Simulation summary

[HSE06] cesium sodium iron chloride double perovskite, +0.75% shear, axes [001] and [110]: computed band gap = 3.11 eV; vs measured: unstrained Cs2NaFeCl6 (Fm-3m): band gap = 2.07 eV
[r²SCAN] Ta3Se (Pm-3n): volume = 17.2 Å³ per atom
[PBEsol] In5P3Sb2 (I-4m2) (remark: without LO-TO splitting): highest zone-center phonon = 299 cm⁻¹
[PBEsol] Ba3Li2Zn (P4/mmm): density of states within about 0.2 eV of the Fermi level = 1.143 states/eV per atom, shear modulus (Hill average) = 9.20 GPa, Young's modulus (Hill average) = 22.56 GPa, elastic constant C11 = 25.77 GPa, elastic constant C12 = 8.45 GPa, elastic constant C13 = 9.65 GPa
[revM11] Cd2Sc3InO8 (R-3m), (0001)-plane biaxial strain: -3.6%, cell clamped out of plane: computed band gap = 9.97 eV
[PBEsol] RuGe2 (C2/m): bulk modulus = 162 GPa
[r²SCAN+D3(BJ)-ATM] rhombohedral perovskite potassium niobate, +3% shear, axes [11-20] and [1-100] (remark: without LO-TO splitting): highest zone-center phonon = 592 cm⁻¹; vs measured: unstrained KNbO3 (R3m): highest zone-centre phonon = 600 cm⁻¹ (A1(TO) frequency)
[LDA (VWN)] CaPdH6 (R-3m): electron effective mass = 0.34 electron masses
[PBEsol] CdZn5S4Se2 (P3m1): volume = 21.1 Å³ per atom
[r²SCAN+rVV10] Sc9Ni2Pd (Immm): density of states within about 0.4 eV of the Fermi level = 0.961 states/eV per atom, energy of mixing from Sc3Ni and Sc3Pd in the Immm structure = 4.512 meV/atom
[HSE06] TiNbV4 (F-43m): computed band gap = 0.00 eV
[rev-vdW-DF2] Be2Pb2BiSb3 (C2) (remark: doubtful: it includes the strain energy of another functional's geometry): formation energy = 0.19 eV per atom
[PBEsol] Na7LiTe4 (P-43m): static dielectric constant = 8.3
[r²SCAN] BaSiF6 (barium hexafluorosilicate) (R-3m), +3% axial strain in the [0001] direction: volume = 13.3 Å³ per atom; vs measured: unstrained BaSiF6 (R-3m): volume = 13.08 Å³/atom (diffraction)
[PBEsol] SrMg3Ag2 (P6/mmm): bulk modulus = 44 GPa
[r²SCAN+SOC] Sc4PAsBi2 (P2/m): volume = 23.0 Å³ per atom